Task: estimate the HSE06@PBE result for neutral V_Al in cubic GaAl3N4 (space group P-43m, no. 215) (supercell of 32 atoms).
Answer: theoretical widest gap near the Fermi level 2.485 eV, theoretical gap between filled and empty levels 1.118 eV, net spin moment of the cell 3 μB and largest spin moment on one atom 0.225 μB
As measured, Al0.75Ga0.25N (alloy, wurtzite, P63mc) has a band gap of 5.25 eV (film, 300 K, deep-UV photoluminescence).

Task: estimate the rVV10 result for beta-lead monoxide (space group Pbcm, no. 57).
Answer: theoretical widest gap near the Fermi level 1.844 eV and theoretical gap between filled and empty levels 1.844 eV
As measured, PbO (Pbcm) has a band gap of 2.8 eV (massicot).

Task: estimate the SCAN result for S_P in hexagonal RbPb2PBr2 (space group P-6m2, no. 187) (1/4 substitution) (remark: doubtful).
Answer: theoretical widest gap near the Fermi level 0.548 eV

Q: What does HSEsol give for Cd substituting for In in InBr (space group Cmcm) (1 in 12) (remark: doubtful)?
A: The theoretical widest gap near the Fermi level is 0.575 eV.
As measured, undoped InBr (Cmcm) has a band gap of 2.13 eV (single crystal, 2 K, wavelength-modulated absorption).